{"compound": "TaSc2Mg", "space_group": "Cmmm", "method": "HSE06 hybrid DFT", "V/N [Å³ per atom]": 22.1}
{"compound": "Cu2MgSiO4", "space_group": "C2/m", "method": "r2SCAN meta-GGA", "V/N [Å³ per atom]": 10.1}
{"compound": "TiCu2S3", "space_group": "C2/m", "method": "HSE06 hybrid DFT", "V/N [Å³ per atom]": 17.3}
{"compound": "AlWTi", "space_group": "I4mm", "method": "r2SCAN+SOC", "V/N [Å³ per atom]": 15.8}
{"compound": "Ag3Si2", "space_group": "R-3m", "method": "AM05", "V/N [Å³ per atom]": 15.8}
{"compound": "GaNiY2", "space_group": "P4/mmm", "method": "DFT-LDA", "V/N [Å³ per atom]": 19.6}
{"compound": "Co2MnGe", "space_group": "Fm-3m", "system": "(001)-plane biaxial strain: -3%", "method": "r2SCAN meta-GGA", "V/N [Å³ per atom]": 11.2}
{"compound": "Cd3PbSe4", "space_group": "Pm-3m", "method": "PET-OMat-S (machine-learned potential)", "V/N [Å³ per atom]": 25.4}
{"compound": "HfTe2", "space_group": "P6_3mc", "system": "(0001)-plane biaxial strain: -1%", "method": "rVV10", "V/N [Å³ per atom]": 31.4}
{"compound": "PtNO2F6", "space_group": "Cmmm", "method": "rVV10", "V/N [Å³ per atom]": 12.9}
{"compound": "AlLiSi", "space_group": "F-43m", "method": "DFT (PBEsol)", "V/N [Å³ per atom]": 17.1, "observed": "volume 17.38 Å³/atom (diffraction)"}
{"compound": "PtAuAgIn", "space_group": "P42/mmc", "method": "r2SCAN+SOC", "V/N [Å³ per atom]": 17.4}